| compound | symmetry | system | functional | remark | WF [eV] | measured |
|---|---|---|---|---|---|---|
| (010)-oriented orthorhombic WMoGeSi3 surface | Amm2 | 4.6 Å thick | PBEsol | - | 4.47 | - |
| NiAg | - | film, in (110) orientation,, ≈8 Å thick, Ag → Cu substitution at the outermost Ag sites | vdW-DF2 | - | 4.90 | - |
| (11-20)-oriented rhombohedral PbSnSb2 surface | R3m | 6.2 Å thick | LDA | - | 4.48 | - |
| vanadium(IV) selenide | - | Sb at the vanadium position in a sheet, +1.6% in-plane biaxial strain, 1 in 12 substituted | LDA | not the ground state | 5.31 | - |
| MoSSe | - | Cl at the Se position in a sheet, 25% Cl-doped | PBEsol | doubtful | 3.99 | - |
| (10-10)-oriented hexagonal gallium(II) selenide surface | P6_3/mmc | 13.3 Å thick | PW91 | - | 4.89 | GaSe (P-6m2): work function = 5.2 eV (ultraviolet photoemission in ultrahigh vacuum) |
| (001)-oriented orthorhombic CaAg surface | Cmcm | 9.1 Å thick | PBEsol | - | 3.21 | - |
| (110)-oriented cubic TiMg surface | Pm-3m | 11.8 Å thick | PBE | - | 3.46 | - |
| lautite (CuAsS) | Pnma | (010) surface, 7.7 Å film | PBE | - | 4.99 | - |
| (10-10)-oriented trigonal AgCu2 surface | P-3m1 | 11.7 Å thick | r²SCAN | - | 4.45 | - |
| TiS2 | P-3m1 | sheet, 5 layers | r²SCAN | - | 5.92 | - |
| (111)-oriented cubic Au3Cu surface | Pm-3m | 9.2 Å thick | SCAN | - | 5.14 | - |